Calculated properties

* Zr3Nb3C4 [P3m1, No. 156], pressure: 5 GPa: TPSS density of states within about 0.2 eV of the Fermi level 0.499 states/eV per atom
* NdPt5 [P6/mmm, No. 191], -1% strain applied along the [0001] axis: PBE lattice constant a 5.432 Å, lattice constant c 4.388 Å, density 16.58 g/cm³, mean distance to the nearest neighbour 2.770 Å, shortest distance from Nd to its first shell of neighbours 3.136 Å, longest distance from Nd to its first shell of neighbours 3.491 Å [experimental value: unstrained NdPt5 (P6/mmm): a = 5.35, c = 4.39 Å (quoted from Pearson's handbooks)]
* RbAlO2 [Fd-3m, No. 227], under biaxial strain of +3% in the (110) plane: PBE+D3 calculated band gap 3.04 eV
* CdMg2SeTe2 [P3m1]: PBEsol density 4.399 g/cm³, mean distance to the nearest neighbour 2.687 Å, lattice constant a 4.456 Å, lattice constant c 10.87 Å, mean distance from the Mg site to its 4 nearest neighbours 2.701 Å